Computed values

When Sc4CSeS2 in Cccm is calculated with DFT (r2SCAN), the ΔEf is -1.73 eV/atom.
When CdSn4Se5 in I4/m is calculated with optB88-vdW (remark: doubtful: it includes the strain energy of another functional's geometry), the ΔEf is -0.46 eV/atom.
When ZnMg2CdS4 in P3m1 (P3m1 configuration, 30% heteroatomic pairs) is calculated with hybrid DFT (HSE06), the ΔEf is -1.18 eV/atom.
We ran DFT (r2SCAN) on FeCaN3 in Cmcm (remark: doubtful) and found that its ΔEf is -0.41 eV/atom.
We ran LAK on bixbyite manganese sesquioxide in Ia-3 (remark: doubtful: it includes the strain energy of another functional's geometry) and found that its ΔEf is -2.18 eV/atom. In experiments on it, the formation enthalpy is -958 kJ/mol, or -1.99 eV/atom (cubic, 298 K).
We ran BEEF-vdW on Ru3Co5 in Pmm2 (remark: doubtful: it includes the strain energy of another functional's geometry) and found that its ΔEf is 0.15 eV/atom.
When ThNa2P2 in P-3m1 is calculated with DFT (PBEsol), the ΔEf is -0.84 eV/atom.
When SnIn4Ni3 in P4mm is calculated with rev-vdW-DF2 (remark: doubtful: it includes the strain energy of another functional's geometry), the ΔEf is -0.07 eV/atom.
We ran hybrid DFT (HSE06) on CrW2Te4Se2 in P3m1 (remark: doubtful: it includes the strain energy of another functional's geometry) and found that its ΔEf is -0.21 eV/atom.
We ran DFT (LDA) on SnHf2S2Se4 in P3m1 (remark: doubtful: it includes the strain energy of another functional's geometry) and found that its ΔEf is -1.07 eV/atom.
When titanium disulfide (TiS2) in Pa-3 is calculated with PET-OMat-S (machine-learned potential) (remark: doubtful: it includes the strain energy of another functional's geometry), the ΔEf is -0.96 eV/atom. When TiS2 (P-3m1) is measured, the formation enthalpy is -407 kJ/mol (powder, thermochemical tables of Kubaschewski et al.).
When PdNiInSn in P4mm is calculated with DFT (LDA) (remark: doubtful: it includes the strain energy of another functional's geometry), the ΔEf is -0.16 eV/atom.
We ran DFT (PBEsol) on Zn3MgSeTe3 in R3m and found that its ΔEf is -0.59 eV/atom.
We ran r2SCAN+D3(BJ) on C24H15F6O8PTe8 in P-1 and found that its ΔEf is -0.37 eV/atom.
We ran r2SCAN+D3(BJ) on ReHf2S5Te in Cm and found that its ΔEf is -1.21 eV/atom.
When CsGeO6Br in P312 is calculated with DFT (LDA), the ΔEf is -0.96 eV/atom.
When V2TaNbC4 in C2/m is calculated with DFT (r2SCAN), the ΔEf is -0.62 eV/atom.
We ran DFT (PBEsol) on InAu6Ca2 in Fm-3m and found that its ΔEf is -0.43 eV/atom.
When La4GeP2Se in Imma is calculated with vdW-DF-C09 (remark: doubtful: it includes the strain energy of another functional's geometry), the ΔEf is -1.55 eV/atom.
We ran DFT (LDA) on CuCd2GaSe4 in Pmn21 (remark: doubtful: it includes the strain energy of another functional's geometry) and found that its ΔEf is -0.46 eV/atom.
When Co4Pd3Ni3 in P3m1 is calculated with optB86b-vdW (remark: doubtful: it includes the strain energy of another functional's geometry), the ΔEf is 0.09 eV/atom.
When Cu4Sc3 in I4/mmm is calculated with DFT (PBEsol), the ΔEf is -0.19 eV/atom.
We ran DFT (r2SCAN) on Al5Cu4Ru in C2/m and found that its ΔEf is -0.28 eV/atom.
We ran PET-OMAD-S (machine-learned potential) on Cu6S5Se in R3m and found that its ΔEf is -0.20 eV/atom.
When Ge3Bi2Te6 in R-3m is calculated with optB88-vdW (remark: doubtful: it includes the strain energy of another functional's geometry), the ΔEf is -0.15 eV/atom. As measured, it has a formation enthalpy of -234 kJ/mol, or -0.22 eV/atom.
When Ba3SrO4 in Amm2 is calculated with DFT (r2SCAN), the ΔEf is -2.73 eV/atom.
When AlGaCdSe2TeS in P1 is calculated with DFT (LDA) (remark: doubtful: it includes the strain energy of another functional's geometry), the ΔEf is -0.64 eV/atom.
We ran DFT (r2SCAN) on RuPdBaGe2 in I-4m2 and found that its ΔEf is -0.64 eV/atom.
When Lu5CSe4 in I4/m is calculated with AM05 (remark: doubtful: it includes the strain energy of another functional's geometry), the ΔEf is -1.43 eV/atom.
We ran rVV10 on PtSnZrSe6 in P3m1 and found that its ΔEf is -0.65 eV/atom.
When Ga2PdCaGe in I4mm is calculated with RPA@r2SCAN, the ΔEf is -0.60 eV/atom.
When PbCs2Br4 in C2/m is calculated with rev-vdW-DF2 (remark: doubtful: it includes the strain energy of another functional's geometry), the ΔEf is -1.67 eV/atom.